Relaxed structures from a DFT study of Ni on Ba's site in BaTiO3 (P4mm)

They can include metastable forms and reference structures, such as a clean host or a free molecule. Learned potentials proposed many of the starting structures, and made any amorphous part.

A periodic cell (Ba25NiO78Ti26, charge +1, atomic moments summing to 1 μB), relaxed in r2SCAN:
130
Lattice="11.9159 3.972 0 0 11.9159 -4.1134 3.972 0 12.3402" pbc="T T T"
Ti 1.911 10.007 -2.199
Ti 9.912 10.001 -2.156
Ti 9.959 13.977 -2.207
Ti 5.919 9.933 -2.149
O 0.021 5.939 -1.999
O 1.994 7.913 -1.999
O 5.984 7.911 -1.999
O 4.007 9.917 -1.997
O 7.984 9.903 -2.006
O 2.019 11.912 -1.984
O 5.978 11.902 -2.007
O 9.948 11.889 -2.004
O 7.952 13.902 -2
O 11.92 13.868 -1.985
Ba 3.992 3.979 0.002
Ba 7.975 3.969 -0.006
Ba 3.968 7.943 -0.025
Ba 7.946 7.948 -0.018
Ba 11.921 7.917 -0.005
Ba 3.979 11.915 -0.045
Ba 7.961 11.923 -0.034
Ba 11.911 11.908 -0.012
O 2.044 2.025 0.118
O 5.966 1.983 0.108
O 1.991 5.95 0.109
O 5.973 5.957 0.111
O 9.887 5.998 0.118
O 1.976 9.929 0.112
O 5.977 9.924 0.105
O 9.937 9.923 0.116
O 9.939 13.912 0.137
Ti 1.945 1.943 1.909
Ti 9.991 5.914 1.906
Ti 1.975 9.894 1.936
Ti 5.979 9.904 1.938
Ti 5.96 1.984 1.953
Ti 2.002 5.921 1.951
Ti 5.998 5.946 1.953
Ti 9.945 9.899 1.956
Ti 9.935 13.886 1.962
O 3.993 1.98 2.112
O 1.986 3.989 2.109
O 5.964 3.979 2.104
O 9.907 3.975 2.129
O 3.966 5.972 2.11
O 7.932 5.961 2.116
O 11.921 5.991 2.128
O 1.983 7.968 2.114
O 5.963 7.959 2.112
O 9.935 7.962 2.116
O 3.978 9.933 2.084
O 7.94 9.936 2.116
O 11.914 9.942 2.115
O 5.974 11.934 2.089
O 9.924 11.938 2.123
O 11.921 13.916 2.126
Ba 3.976 11.918 3.879
Ba 3.97 3.957 4.065
Ba 7.954 3.974 4.086
Ba 11.911 3.976 4.076
Ba 3.976 7.936 4.064
Ba 7.967 7.933 4.078
Ba 11.917 7.946 4.087
Ba 7.951 11.913 4.079
Ba 11.918 11.909 4.076
O 1.977 1.996 4.235
O 5.973 1.998 4.223
O 5.954 5.965 4.24
O 9.928 9.944 4.249
O 13.906 9.939 4.247
O 9.936 5.964 4.255
O 5.929 9.958 4.266
O 9.932 13.908 4.254
O 13.937 13.933 4.277
Ti 5.974 1.97 6.053
Ti 5.966 5.908 6.076
Ti 9.934 5.946 6.082
Ti 13.89 5.935 6.057
Ti 6.022 9.843 6.101
Ti 9.981 9.929 6.087
Ti 13.936 9.876 6.084
Ti 13.859 13.814 6.108
Ti 9.932 13.9 6.088
O 3.979 2.011 6.203
O 7.938 2.009 6.238
O 5.96 3.992 6.231
O 9.935 3.997 6.246
O 13.893 3.994 6.208
O 3.97 5.966 6.233
O 7.933 5.984 6.234
O 11.922 5.984 6.241
O 5.918 7.976 6.227
O 9.917 7.978 6.239
O 13.901 7.968 6.235
O 7.902 9.992 6.228
O 11.914 9.955 6.23
O 9.947 11.936 6.242
O 13.945 11.951 6.23
O 11.953 13.95 6.227
O 3.973 10.065 6.398
O 5.746 11.906 6.361
Ni 3.98 11.91 6.736
Ba 3.975 3.977 8.197
Ba 7.948 3.981 8.201
Ba 11.918 3.976 8.197
Ba 7.954 7.939 8.218
Ba 11.909 7.95 8.211
Ba 3.972 7.979 8.223
Ba 7.919 11.912 8.224
Ba 11.904 11.908 8.231
O 5.959 5.958 8.348
O 9.931 9.925 8.344
O 13.914 9.931 8.338
O 13.855 13.862 8.342
O 5.933 1.96 8.386
O 13.942 5.93 8.382
O 9.939 5.951 8.36
O 6.008 9.886 8.352
Ti 6.009 2.072 10.223
Ti 5.916 6.032 10.193
Ti 9.883 5.954 10.2
Ti 13.852 6.041 10.22
O 7.921 1.933 10.342
O 5.928 3.922 10.34
O 7.963 5.933 10.339
O 11.969 5.891 10.34
O 13.958 7.897 10.336
O 9.923 3.948 10.353
O 3.987 1.839 10.515
O 14.13 3.967 10.478

A periodic cell (Ba11NiO36Ti12, charge +2, net moment 2 μB), relaxed in HSE06 with forces of up to 0.12 eV/Å left:
60
Lattice="-3.972 -7.944 -4.1134 3.972 -7.944 4.1134 -7.944 3.972 4.1134" pbc="T T T"
Ti -5.855 -6.029 -2.221
O -1.943 -11.952 -1.978
O -3.958 -9.966 -1.993
O -5.983 -7.93 -1.992
O -1.945 -7.946 -2.005
O -7.979 -5.915 -1.981
O -3.954 -5.918 -1.999
O -1.929 -3.926 -1.994
Ba -3.978 -7.948 -0.079
Ba -0.027 -11.924 -0.011
Ba -7.95 -3.988 -0.025
Ba -3.994 -3.994 -0.034
Ba -0.027 -3.977 -0.018
O -2.039 -13.847 0.147
O -9.884 -6.021 0.143
O -1.987 -5.981 0.128
O -5.969 -1.969 0.14
O -2.033 -2.027 0.106
O -5.991 -9.961 0.249
O -1.997 -9.919 0.165
O -5.97 -5.982 0.152
Ti -1.995 -9.964 1.943
Ti -2.058 -5.996 1.908
Ti -10.02 -5.883 1.887
Ti -6.043 -5.942 1.928
Ti -9.958 -2.073 1.892
Ti -5.998 -2.014 1.918
Ti -1.964 -1.951 1.852
Ti 1.885 -10.044 1.994
Ti -5.858 -9.823 2.022
Ti 1.872 -5.845 2.002
O -1.963 -11.869 2.131
O -3.999 -9.966 2.14
O 0.033 -9.872 2.116
O -1.993 -7.938 2.136
O -7.909 -5.957 2.13
O -3.956 -5.979 2.093
O 0.039 -6.009 2.13
O -5.958 -3.971 2.078
O -1.96 -3.981 2.087
O -7.916 -1.991 2.125
O -3.97 -1.961 2.087
O -6.004 0.032 2.133
O -6.005 -7.972 2.153
O -6.186 -11.914 2.321
O -7.937 -10.16 2.321
O 2.23 -7.937 2.32
Ba -3.951 -3.953 3.819
Ba -3.951 -7.915 4.09
Ba 0.007 -7.947 4.102
Ba -7.958 -3.971 4.068
Ba -0.025 -3.956 4.081
Ba -3.962 -0.032 4.076
O -5.893 -9.874 4.26
O -5.909 -5.902 4.321
O -2.022 -5.909 4.339
O -5.915 -2.032 4.327
Ti -1.864 -6.056 6.124
O -3.973 -5.716 6.424
Ni -3.972 -3.97 6.739

A periodic cell (Ba11NiO36Ti12, charge +1, net moment 1 μB), relaxed in HSE06 with forces of up to 0.11 eV/Å left:
60
Lattice="-3.972 -7.944 -4.1134 3.972 -7.944 4.1134 -7.944 3.972 4.1134" pbc="T T T"
Ti -5.882 -6.026 -2.201
O -1.946 -11.952 -1.974
O -3.956 -9.958 -1.969
O -5.989 -7.925 -1.973
O -1.942 -7.945 -1.976
O -7.998 -5.911 -1.976
O -3.957 -5.918 -1.977
O -1.937 -3.931 -1.987
Ba -3.98 -7.942 -0.054
Ba -0.021 -11.942 -0.012
Ba -7.974 -3.982 -0.032
Ba -3.991 -3.981 -0.027
Ba -0.022 -3.946 -0.016
O -1.975 -5.975 0.137
O -5.968 -1.968 0.139
O -2.035 -2.022 0.131
O -2.046 -13.849 0.171
O -5.983 -9.939 0.219
O -1.994 -9.924 0.17
O -9.879 -6.011 0.164
O -5.975 -5.975 0.157
Ti -2.043 -5.994 1.922
Ti -10.026 -5.888 1.905
Ti -6.047 -5.944 1.939
Ti -9.976 -2.068 1.909
Ti -6.009 -2.006 1.924
Ti -1.975 -1.951 1.874
Ti -1.997 -9.966 1.952
Ti -5.912 -9.843 1.999
O -1.963 -11.87 2.142
O -4.008 -9.969 2.133
O 0.046 -9.875 2.117
O -5.997 -7.972 2.142
O -1.988 -7.943 2.134
O -7.904 -5.955 2.138
O -3.944 -5.975 2.097
O 0.059 -6.018 2.124
O -5.954 -3.971 2.092
O -1.953 -3.986 2.102
O -7.906 -1.989 2.131
O -3.962 -1.964 2.1
O -5.998 0.028 2.124
O -7.935 -10.077 2.316
Ba -3.952 -3.957 3.845
Ba -3.963 -7.925 4.078
Ba 0.03 -7.947 4.088
Ba -7.949 -3.973 4.083
Ba -0.021 -3.969 4.081
Ba -3.978 -0.017 4.071
O -5.893 -9.883 4.279
O -5.919 -5.931 4.288
O -2.004 -5.936 4.303
O -5.921 -2.004 4.295
Ti -6.009 -6.055 6.086
Ti -1.915 -6.042 6.095
Ti -6.026 -1.892 6.092
O -3.971 -5.808 6.411
O -5.726 -3.969 6.361
O -2.203 -3.973 6.37
Ni -3.969 -3.974 6.709

A periodic cell (Ba11NiO36Ti12), relaxed in HSE06 with forces of up to 0.13 eV/Å left:
60
Lattice="-3.972 -7.944 -4.1134 3.972 -7.944 4.1134 -7.944 3.972 4.1134" pbc="T T T"
Ti -5.905 -6.017 -2.198
O -1.958 -11.953 -1.971
O -3.959 -9.964 -1.959
O -5.986 -7.931 -1.96
O -1.941 -7.946 -1.962
O -7.975 -5.933 -1.972
O -3.96 -5.916 -1.961
O -1.952 -3.931 -1.984
Ba -0.021 -11.949 -0.02
Ba -3.982 -7.949 -0.045
Ba -7.984 -3.983 -0.028
Ba -3.984 -3.978 -0.029
O -1.975 -5.974 0.142
O -5.967 -1.966 0.144
O -2.027 -2.025 0.135
O -2.042 -13.847 0.172
O -5.972 -9.943 0.218
O -1.992 -9.926 0.176
O -9.881 -6.019 0.166
O -5.971 -5.978 0.163
Ti -6.034 -5.962 1.945
Ti -2.021 -5.986 1.924
Ti -10.011 -5.903 1.911
Ti -9.983 -2.05 1.915
Ti -6.006 -1.984 1.932
Ti -1.964 -1.944 1.877
Ti -2 -9.958 1.96
Ti -5.938 -9.897 2.002
O -1.969 -11.881 2.149
O -3.989 -9.951 2.142
O 0.03 -9.894 2.125
O -5.986 -7.967 2.147
O -1.984 -7.937 2.138
O -7.912 -5.96 2.141
O -3.947 -5.976 2.103
O 0.039 -5.998 2.127
O -5.957 -3.972 2.093
O -1.957 -3.983 2.106
O -7.911 -1.987 2.13
O -3.962 -1.963 2.1
O -5.987 0.024 2.13
O 2.115 -7.942 2.244
O -6.066 -11.917 2.254
O -7.935 -10.048 2.254
Ba -3.964 -3.956 3.844
Ba -3.971 -7.919 4.091
Ba 0.035 -7.94 4.086
Ba -7.939 -3.973 4.087
Ba -0.015 -3.971 4.088
Ba -7.963 0.026 4.083
Ba -3.983 -0.024 4.085
O -5.899 -9.874 4.282
O -5.934 -5.934 4.286
O -1.994 -5.935 4.303
O -5.933 -2.003 4.293
Ti -5.991 -6.003 6.091
Ti -1.938 -5.99 6.099
Ti -6.009 -1.942 6.094
O -3.965 -5.841 6.35
Ni -3.967 -3.974 6.615

A periodic cell (Ba11NiO36Ti12), relaxed in HSE06 with forces of up to 0.15 eV/Å left:
60
Lattice="-3.972 -7.944 -4.1134 3.972 -7.944 4.1134 -7.944 3.972 4.1134" pbc="T T T"
Ti -5.901 -6.023 -2.195
O -1.96 -11.949 -1.971
O -3.958 -9.96 -1.962
O -5.982 -7.931 -1.962
O -1.942 -7.945 -1.964
O -7.977 -5.935 -1.972
O -3.96 -5.92 -1.964
O -1.954 -3.932 -1.985
Ba -0.021 -11.949 -0.022
Ba -3.981 -7.948 -0.038
Ba -7.985 -3.983 -0.034
Ba -3.984 -3.978 -0.029
O -1.975 -5.973 0.138
O -5.965 -1.968 0.142
O -2.026 -2.023 0.138
O -2.041 -13.849 0.177
O -5.969 -9.938 0.211
O -1.993 -9.926 0.171
O -9.885 -6.015 0.17
O -5.971 -5.978 0.159
Ti -6.039 -5.959 1.944
Ti -2.024 -5.985 1.924
Ti -10.019 -5.898 1.913
Ti -9.986 -2.054 1.918
Ti -6.008 -1.986 1.932
Ti -1.968 -1.945 1.88
Ti -1.999 -9.963 1.958
Ti -5.938 -9.892 1.997
O -1.97 -11.879 2.149
O -3.989 -9.948 2.139
O 0.03 -9.896 2.122
O -5.981 -7.964 2.144
O -1.983 -7.935 2.135
O -7.908 -5.958 2.139
O -3.942 -5.974 2.103
O 0.042 -5.994 2.125
O -5.955 -3.971 2.096
O -1.958 -3.981 2.11
O -7.908 -1.989 2.129
O -3.958 -1.967 2.103
O -5.983 0.021 2.128
O -6.062 -11.916 2.243
O 2.105 -7.941 2.232
O -7.932 -10.028 2.254
Ba -3.964 -3.959 3.862
Ba -3.971 -7.921 4.089
Ba 0.037 -7.942 4.08
Ba -7.94 -3.972 4.094
Ba -0.017 -3.973 4.089
Ba -7.965 0.026 4.081
Ba -3.985 -0.024 4.084
O -5.902 -9.879 4.285
O -5.934 -5.938 4.279
O -1.99 -5.939 4.298
O -5.934 -1.999 4.287
Ti -5.99 -6.008 6.086
Ti -1.934 -5.997 6.094
Ti -6.008 -1.935 6.089
O -3.965 -5.86 6.35
Ni -3.97 -3.975 6.684

A periodic cell (Ba11NiO36Ti12, charge -1, net moment 1 μB), relaxed in HSE06 with forces of up to 0.14 eV/Å left:
60
Lattice="-3.972 -7.944 -4.1134 3.972 -7.944 4.1134 -7.944 3.972 4.1134" pbc="T T T"
Ti -5.94 -6.016 -2.19
O -1.98 -11.92 -1.968
O -3.956 -9.955 -1.952
O -7.92 -5.966 -1.967
O -3.951 -5.931 -1.952
O -1.975 -3.956 -1.978
O -5.965 -7.943 -1.95
O -1.94 -7.944 -1.947
Ba -0.019 -11.935 -0.011
Ba -3.983 -7.957 -0.023
Ba -7.963 -3.987 -0.01
Ba -3.981 -3.977 -0.027
O -2.003 -2.015 0.134
O -2.024 -13.861 0.166
O -5.955 -9.936 0.232
O -1.986 -9.922 0.183
O -9.887 -6.001 0.161
O -5.951 -5.975 0.176
O -1.972 -5.972 0.154
O -5.949 -1.976 0.154
Ti -1.998 -5.969 1.942
Ti -10.006 -5.913 1.919
Ti -10.006 -2.045 1.92
Ti -1.957 -1.935 1.887
Ti -2.012 -9.951 1.977
Ti -5.978 -9.938 2.023
Ti -6.011 -5.983 1.965
Ti -5.996 -1.98 1.951
O -1.973 -11.895 2.146
O 0.03 -9.925 2.137
O -1.962 -7.925 2.148
O -7.91 -5.961 2.145
O -3.935 -5.965 2.124
O 0.027 -5.963 2.137
O -5.942 -3.964 2.122
O -1.956 -3.973 2.117
O -7.898 -1.987 2.133
O -3.935 -1.978 2.115
O -5.937 0.001 2.148
O -5.906 -11.914 2.201
O -7.925 -9.906 2.192
O -3.946 -9.919 2.157
O -5.939 -7.934 2.164
O 2 -7.936 2.183
Ba -3.964 -3.962 3.908
Ba -3.968 -7.926 4.111
Ba 0.024 -7.943 4.089
Ba -7.93 -3.978 4.103
Ba -0.016 -3.969 4.098
Ba -7.953 0.01 4.084
Ba -3.974 -0.022 4.101
O -5.913 -9.893 4.272
O -5.936 -5.943 4.293
O -1.976 -5.94 4.316
O -5.934 -1.993 4.301
Ti -5.976 -5.976 6.105
Ti -1.98 -5.965 6.117
Ti -5.982 -1.97 6.109
O -3.944 -5.975 6.292
Ni -3.935 -3.97 6.728

A periodic cell (Ba11NiO36Ti12, charge -2), relaxed in HSE06 with forces of up to 0.11 eV/Å left:
60
Lattice="-3.972 -7.944 -4.1134 3.972 -7.944 4.1134 -7.944 3.972 4.1134" pbc="T T T"
Ti -5.973 -6.022 -2.195
O -1.967 -11.91 -1.973
O -3.963 -9.973 -1.96
O -1.96 -7.949 -1.951
O -7.875 -6.047 -1.958
O -3.955 -5.924 -1.951
O -1.978 -3.97 -1.978
O -5.944 -7.969 -1.93
Ba -0.03 -11.942 -0.011
Ba -3.984 -7.961 -0.016
Ba -7.896 -3.982 0.05
Ba -3.988 -3.978 -0.021
O -9.885 -5.995 0.139
O -2.035 -1.997 0.133
O -2.038 -13.884 0.15
O -5.966 -9.961 0.236
O -1.99 -9.918 0.174
O -5.949 -5.98 0.185
O -1.989 -5.965 0.159
O -5.955 -1.971 0.163
Ti -9.998 -5.927 1.913
Ti -10.016 -2.035 1.918
Ti -1.963 -1.934 1.892
Ti -5.962 -9.991 2.046
Ti -2.012 -9.95 1.976
Ti -5.999 -6.006 1.984
Ti -1.984 -5.963 1.954
Ti -5.996 -1.95 1.971
O -2 -11.914 2.138
O 1.825 -7.932 2.074
O -3.96 -5.974 2.142
O -7.933 -5.948 2.136
O -0.019 -5.913 2.144
O -5.955 -3.963 2.135
O -1.993 -3.96 2.112
O -7.925 -1.994 2.134
O -3.959 -1.958 2.13
O -5.607 -11.912 2.204
O -0.01 -9.957 2.152
O -3.908 -9.841 2.166
O -5.984 -7.923 2.171
O -1.943 -7.907 2.157
O -5.987 -0.014 2.153
Ba -3.997 -3.956 3.917
Ba -3.973 -7.914 4.122
Ba -0.003 -7.933 4.098
Ba -7.952 -3.977 4.096
Ba -0.006 -3.966 4.078
Ba -7.967 0.022 4.086
Ba -3.974 -0.033 4.115
O -5.921 -9.896 4.256
O -5.967 -5.959 4.276
O -2.002 -5.908 4.325
O -5.965 -1.974 4.278
Ti -5.976 -5.933 6.099
Ti -1.988 -5.905 6.146
Ti -5.963 -2.026 6.1
O -4.034 -5.904 6.297
O -4.03 -2.053 6.298
Ni -3.427 -3.994 6.649

A periodic cell (Ba11NiO36Ti12, charge -2), relaxed in HSE06 with forces of up to 0.11 eV/Å left:
60
Lattice="-3.972 -7.944 -4.1134 3.972 -7.944 4.1134 -7.944 3.972 4.1134" pbc="T T T"
Ti -5.965 -6.021 -2.195
O -1.988 -11.902 -1.981
O -3.944 -9.962 -1.961
O -5.948 -7.961 -1.957
O -1.946 -7.961 -1.959
O -7.831 -5.957 -1.971
O -1.984 -3.965 -1.974
O -3.928 -5.934 -1.938
Ba -3.968 -7.955 -0.018
Ba -7.962 -3.979 -0.013
Ba -3.976 -3.986 -0.01
O -2.008 -13.857 0.144
O -9.882 -6.007 0.124
O -5.954 -1.999 0.148
O -2.02 -2.024 0.134
O -5.94 -9.915 0.212
O -1.981 -9.923 0.178
O -5.939 -5.975 0.169
O -1.966 -5.973 0.176
Ti -10.011 -5.927 1.905
Ti -10.01 -2.045 1.924
Ti -1.97 -1.944 1.895
Ti -1.977 -9.967 1.98
Ti -5.954 -9.942 2.019
Ti -6.004 -5.972 1.965
Ti -1.989 -5.979 1.987
Ti -6.001 -1.96 1.958
O -1.951 -11.889 2.14
O -7.917 -5.966 2.125
O -3.935 -5.964 2.134
O 0.03 -5.951 2.135
O -5.939 -3.996 2.141
O -1.943 -3.97 2.128
O -7.915 -2.017 2.136
O -3.918 -1.997 2.124
O -5.954 -0.095 2.149
O -5.96 -11.83 2.2
O -7.936 -9.853 2.174
O -3.946 -9.917 2.158
O -0.001 -9.915 2.152
O -5.931 -7.913 2.171
O -1.957 -7.926 2.151
O 1.956 -7.917 2.183
Ba -3.94 -3.975 3.93
Ba -7.955 -7.955 4.099
Ba -3.955 -7.921 4.111
Ba 0.011 -7.944 4.097
Ba -7.939 -3.982 4.097
Ba -0.012 -3.973 4.099
Ba -7.962 -0.001 4.086
Ba -3.963 -0.029 4.1
O -5.912 -9.88 4.271
O -1.958 -5.952 4.255
O -5.955 -5.943 4.292
O -5.934 -2.006 4.298
Ti -5.935 -5.988 6.111
Ti -1.974 -5.961 6.138
Ti -5.97 -1.981 6.111
O -4.047 -5.943 6.295
Ni -4.005 -3.902 6.749

A periodic cell (Ba11NiO36Ti12, charge -2, net moment 2 μB), relaxed in HSE06 with forces of up to 0.12 eV/Å left:
60
Lattice="-3.972 -7.944 -4.1134 3.972 -7.944 4.1134 -7.944 3.972 4.1134" pbc="T T T"
Ti -5.934 -5.991 -2.18
O -1.981 -11.918 -1.973
O -3.951 -9.977 -1.957
O -1.927 -7.965 -1.962
O -3.879 -5.934 -1.953
O -1.964 -3.94 -1.986
Ba -3.977 -7.955 -0.038
Ba -7.978 -3.973 -0.019
Ba -3.972 -3.971 -0.024
O -2.042 -13.842 0.101
O -5.965 -5.973 0.127
O -1.967 -5.97 0.145
O -5.963 -1.968 0.138
O -2.027 -2.031 0.128
O -5.966 -9.946 0.205
O -1.986 -9.91 0.164
O -9.901 -6.003 0.152
Ti -6.014 -5.98 1.937
Ti -1.992 -5.965 1.945
Ti -10.012 -5.918 1.916
Ti -10.007 -2.046 1.916
Ti -5.99 -1.979 1.941
Ti -1.958 -1.915 1.899
Ti -1.985 -9.958 1.972
Ti -5.958 -9.94 2.006
O -1.983 -11.823 2.147
O -3.988 -9.905 2.139
O 0.017 -9.91 2.133
O -5.955 -7.929 2.136
O -7.902 -5.969 2.123
O -3.963 -5.968 2.101
O 0.009 -5.959 2.133
O -5.96 -3.984 2.103
O -1.97 -4.008 2.127
O -7.895 -1.998 2.137
O -3.993 -2 2.113
O -5.978 -0.011 2.137
O -4.063 1.974 2.148
O -5.944 -11.901 2.184
O -7.932 -9.889 2.176
O -1.974 -7.913 2.151
O 1.967 -7.935 2.172
O -2.015 -0.093 2.168
Ba -3.972 -3.968 3.905
Ba -7.96 -7.969 4.094
Ba -3.973 -7.923 4.096
Ba 0.037 -7.931 4.093
Ba -7.927 -3.972 4.099
Ba -0.008 -3.975 4.097
Ba -7.953 0.007 4.083
Ba -3.993 -0.037 4.1
O -5.903 -9.883 4.252
O -5.944 -5.94 4.28
O -2.002 -5.944 4.293
O -5.941 -1.998 4.308
Ti -5.955 -5.982 6.101
Ti -1.952 -5.968 6.104
Ti -5.973 -1.97 6.141
O -3.984 -5.963 6.289
Ni -3.981 -3.954 6.728

A periodic cell (Ba11NiO36Ti12, net moment 2 μB), relaxed in HSE06 with forces of up to 0.17 eV/Å left:
60
Lattice="-3.972 -7.944 -4.1134 3.972 -7.944 4.1134 -7.944 3.972 4.1134" pbc="T T T"
Ti -5.896 -6.029 -2.198
O -1.952 -11.953 -1.982
O -3.952 -9.963 -1.967
O -5.974 -7.932 -1.96
O -1.951 -7.943 -1.964
O -7.957 -5.955 -1.981
O -3.958 -5.92 -1.967
O -1.953 -3.928 -1.99
Ba -3.986 -7.947 -0.045
Ba -7.962 -3.984 -0.027
Ba -3.995 -3.975 -0.029
O -1.987 -5.964 0.146
O -2.014 -2.011 0.138
O -2.016 -13.871 0.162
O -5.951 -9.94 0.198
O -1.993 -9.929 0.166
O -9.9 -5.995 0.154
O -5.961 -5.974 0.167
O -5.962 -1.971 0.151
Ti -2.032 -5.976 1.936
Ti -10.018 -5.902 1.908
Ti -9.981 -2.048 1.912
Ti -6.002 -1.991 1.942
Ti -1.976 -1.956 1.892
Ti -1.994 -9.964 1.955
Ti -5.915 -9.908 1.983
Ti -6.033 -5.958 1.953
O -1.981 -11.885 2.131
O -3.975 -9.933 2.137
O 0.017 -9.917 2.117
O -5.98 -7.969 2.145
O -1.981 -7.931 2.128
O -7.913 -5.956 2.133
O -3.947 -5.971 2.118
O 0.029 -5.968 2.117
O -5.945 -3.967 2.113
O -1.976 -3.969 2.11
O -7.918 -1.989 2.127
O -3.957 -1.966 2.114
O -5.986 0.028 2.133
O -5.978 -11.915 2.233
O 2.023 -7.94 2.22
Ba -3.963 -3.961 3.934
Ba -7.96 -7.983 4.074
Ba -3.967 -7.923 4.098
Ba 0.021 -7.948 4.075
Ba -7.947 -3.974 4.086
Ba -0.013 -3.977 4.074
Ba -7.964 0.034 4.07
Ba -3.981 -0.019 4.091
O -5.92 -9.895 4.272
O -5.951 -5.939 4.268
O -1.977 -5.938 4.289
O -5.95 -1.999 4.27
Ti -6.013 -5.995 6.07
Ti -1.914 -5.984 6.084
Ti -6.031 -1.949 6.073
O -3.968 -5.816 6.294
O -3.959 -2.13 6.304
Ni -3.978 -3.976 6.93

A periodic cell (Ba11NiO36Ti12, charge +2, net moment 2 μB), relaxed in DD-RSH-CAM:
60
Lattice="-3.972 -7.944 -4.1134 3.972 -7.944 4.1134 -7.944 3.972 4.1134" pbc="T T T"
Ti -5.853 -6.029 -2.222
O -1.944 -11.958 -1.985
O -3.954 -9.961 -1.997
O -5.979 -7.928 -1.997
O -1.95 -7.946 -2.005
O -7.987 -5.92 -1.982
O -3.955 -5.921 -2
O -1.938 -3.919 -1.999
Ba -3.98 -7.946 -0.078
Ba -0.032 -11.927 -0.018
Ba -7.943 -3.991 -0.022
Ba -3.997 -3.995 -0.028
Ba -0.035 -3.974 -0.02
O -9.89 -6.014 0.145
O -1.988 -5.982 0.137
O -5.968 -1.968 0.149
O -2.03 -2.022 0.112
O -2.031 -13.852 0.155
O -1.999 -9.919 0.177
O -5.966 -5.982 0.165
O -5.98 -9.951 0.26
Ti -1.969 -1.955 1.85
Ti -1.993 -9.962 1.946
Ti -2.059 -5.997 1.91
Ti -10.022 -5.884 1.882
Ti -6.042 -5.94 1.932
Ti -9.958 -2.073 1.889
Ti -5.998 -2.014 1.918
Ti 1.888 -10.04 1.979
Ti -5.858 -9.824 2.02
Ti 1.875 -5.847 1.985
O -1.962 -11.862 2.128
O -4.001 -9.964 2.14
O 0.037 -9.877 2.112
O -1.991 -7.934 2.132
O -7.904 -5.957 2.124
O -3.948 -5.975 2.1
O 0.05 -6.012 2.121
O -5.954 -3.969 2.085
O -1.963 -3.978 2.089
O -7.916 -1.992 2.119
O -3.967 -1.963 2.091
O -6.007 0.037 2.126
O -6.004 -7.977 2.15
O -6.18 -11.917 2.313
O -7.941 -10.154 2.309
Ba -3.949 -3.952 3.851
Ba -3.953 -7.918 4.086
Ba 0.012 -7.947 4.096
Ba -7.958 -3.973 4.062
Ba -0.023 -3.961 4.07
Ba -3.96 -0.025 4.067
O -5.899 -9.881 4.264
O -5.924 -5.92 4.315
O -2.01 -5.922 4.343
O -5.924 -2.015 4.321
Ti -1.865 -6.055 6.116
O -3.982 -5.725 6.408
O -5.723 -3.966 6.411
Ni -3.967 -3.969 6.819

A periodic cell (Ba11NiO36Ti12, charge +1, net moment 1 μB), relaxed in DD-RSH-CAM with forces of up to 0.12 eV/Å left:
60
Lattice="-3.972 -7.944 -4.1134 3.972 -7.944 4.1134 -7.944 3.972 4.1134" pbc="T T T"
Ti -5.882 -6.026 -2.205
O -1.951 -11.955 -1.976
O -3.956 -9.957 -1.977
O -5.986 -7.927 -1.979
O -1.948 -7.947 -1.982
O -7.996 -5.923 -1.977
O -3.959 -5.923 -1.983
O -1.943 -3.928 -1.989
Ba -3.982 -7.943 -0.054
Ba -0.025 -11.937 -0.017
Ba -7.967 -3.984 -0.032
Ba -3.993 -3.982 -0.036
Ba -0.023 -3.951 -0.023
O -1.979 -5.977 0.143
O -5.965 -1.968 0.146
O -2.032 -2.018 0.132
O -2.043 -13.853 0.175
O -5.979 -9.935 0.236
O -1.998 -9.922 0.18
O -9.882 -6.008 0.167
O -5.969 -5.978 0.167
Ti -2.041 -5.995 1.918
Ti -10.025 -5.89 1.901
Ti -6.045 -5.948 1.938
Ti -9.979 -2.069 1.908
Ti -6.011 -2.005 1.921
Ti -1.972 -1.947 1.867
Ti -1.999 -9.965 1.953
Ti -5.904 -9.847 2.006
O -1.967 -11.872 2.138
O -4.004 -9.96 2.138
O 0.041 -9.879 2.115
O -5.992 -7.972 2.147
O -1.986 -7.94 2.131
O -7.901 -5.953 2.134
O -3.94 -5.969 2.1
O 0.056 -6.009 2.121
O -5.948 -3.971 2.093
O -1.959 -3.983 2.097
O -7.906 -1.991 2.126
O -3.959 -1.967 2.097
O -5.994 0.028 2.124
O -7.934 -10.078 2.314
Ba -3.95 -3.953 3.847
Ba -3.963 -7.923 4.082
Ba 0.028 -7.943 4.082
Ba -7.949 -3.971 4.076
Ba -0.02 -3.967 4.078
Ba -3.973 -0.017 4.074
O -5.898 -9.888 4.284
O -5.921 -5.934 4.298
O -2.002 -5.938 4.316
O -5.921 -1.999 4.304
Ti -6.02 -6.049 6.087
Ti -1.909 -6.039 6.097
Ti -6.032 -1.898 6.091
O -5.753 -3.969 6.345
O -3.972 -5.809 6.408
O -2.177 -3.974 6.358
Ni -3.97 -3.974 6.737
